the (10-10) YNi4Cu surface (space group #187) was studied in RPBE (remark: on the YNi side of (10−10), nearest to Ni), where its dissociative adsorption barrier of gas-phase N2 (RPBE) equals 0.49 eV, its RPBE activation energy for N2* dissociation equals 1.48 eV, its RPBE transition-state energy for N2 dissociation equals 0.49 eV and its E_ads(dissociated N2, adjacent fragments, RPBE) equals -0.67 eV.
Within DFT (r2SCAN), the (0001) NaLuO2 surface (space group #166) is found to have a surface energy σ of 1.0 J/m^2.
Within r2SCAN+rVV10, NaLaRuSi (space group #129) is found to have a total magnetic moment per atom of 0.0 μB per atom.
ScCuSn (space group #62) was studied in DFT (PBEsol), where its volume per atom equals 18 Å³ per atom.
Within VASP (PBEsol with hybrid band edges), BP, doped with 10^16.3 cm⁻³ Be, grown at 1100 °C with anion share 0.15 and 10^−3 bar of hydrogen, annealed at 1100 °C (remark: an upper limit) is found to have a log₁₀ of the charge carried by compensating defects in e per cm³ of 12.
Within DFT (r2SCAN), the (001) K2Zr11NbTe8 surface (space group #65) (alternative termination) is found to have a surface energy σ of 0.3 J/m^2.
Within r2SCAN+rVV10, ScInTe2 (space group #164) is found to have a ρ_calc of 5.61 g/cm^3, an energy relative to competing phases of 50 meV/atom, an E_coh per atom of 3.93 eV per atom and a DOS at EF of 0.13 per eV per atom.
Si: silicon with 3 Si added, structure d2a00b was studied in DFT (r2SCAN), where its ΔE vs. initial structure equals -1.46 eV.
MoC on 1.8 nm HfO2 and 0.4 nm SiO2, cap plane with 2 Al, oxygen plane with 2 N was studied in DFT (PBEsol), where its separation work equals 6.94 J/m^2.
Experimentally, NaNO2 (Imm2) has an optical gap of 3.22 eV (77 K, optical absorption onset). NaNO2 (space group #44) was studied in r2SCAN+rVV10, where its theoretical band-gap energy equals 2.8 eV.
Within our DFT code (r2SCAN), ZnTe doped to 10^17.9 atoms/cm³ with phosphorus and to 10^16 atoms/cm³ with chlorine (grown at 475 °C, anion share 0.45) is found to have a log₁₀(p/cm⁻³) of 17.77, an acceptor ionization energy of 0.0447 eV, a log₁₀ of the charge carried by compensating defects in e per cm³ of 15.98 and a supersaturation in energy terms of 0.0623 eV.
the (112) KMgH2F surface (space group #123) was studied in r2SCAN+rVV10, where its surface energy σ equals 0.7 J/m^2.
Within DFT (r2SCAN), HfMoB4 (space group #71) is found to have a ρ_calc of 9.48 g/cm^3, an energy relative to competing phases of 72 meV/atom, an E_coh per atom of 6.81 eV per atom and a DOS at EF of 0.24 per eV per atom.
⅔ F + ⅓ H on diamond (111) at +3% strain was studied in our DFT code (LDA), where its reaction energy for surface grafting equals 0.616 eV per site, its surface ionization potential equals 6.78 eV and its surface electron affinity equals 2.85 eV.
Within VASP (PBE, rigid bands), Cl|Si3|NC at +1.5% strain with 16×10¹² holes per cm² is found to have a Stark shift of the band gap of -9 meV, a VG of -2.37 V and a capacitance-equivalent SiO₂ thickness of 1.59 nm.
Experimentally, BiPO4 (monoclinic, P21/c) has a formation enthalpy of -1173 kJ/mol. Within DFT (r2SCAN), BiPO4 (space group #11) is found to have an E_f of -2.1 eV per atom.
LiPaN2 (space group Fm-3m) was studied in r2SCAN+rVV10, where its volume per atom equals 11 Å³ per atom.
Within DFT (r2SCAN), O in an interstitial position (O_i) in HfCoSn (space group #189) is found to have a binding energy of a single interstitial O atom of 3.97 eV, an excess volume of the cell with one added O atom over the pristine cell of 6.5 Å^3 and a net cell magnetic moment change ΔM for one added O atom of 0.21 μB.
Ca2(O2)Cl2 (space group #12) was studied in hybrid DFT (HSE06), where its theoretical smallest valence-to-conduction band separation at the same k-point equals 5.83 eV.
Sr3GaP3 (space group #64) was studied in hybrid DFT (HSE06), where its theoretical band-gap energy equals 1.4 eV.
ZrIr5Al2 (space group #123) was studied in DFT (r2SCAN), where its theoretical band-gap energy equals 0.0 eV.
Al2AsSb on GaIn3As4 at −1% strain, cation first was studied in DFT (PBEsol), where its absolute strain in the barrier layer equals 0.0667 %.
gallium-doped germanium with a dopant concentration of 10^19.95 cm⁻³, grown at 850 °C under a hydrogen partial pressure of 10^−1.5 bar and subsequently annealed at 650 °C was studied in VASP (PBEsol with hybrid band edges), where its log₁₀(p/cm⁻³) equals 19.95, its acceptor ionization energy equals 0.00817 eV, its log₁₀ of the charge carried by compensating defects in e per cm³ equals 12.85, its log10 of the solubility limit in cm⁻³ equals 20.63 and its supersaturation in energy terms equals -0.449 eV.
LaNiIn (space group P-62m) (compare: structure) was studied in DFT-LDA, where its theoretical LDA band gap equals 0.00 eV.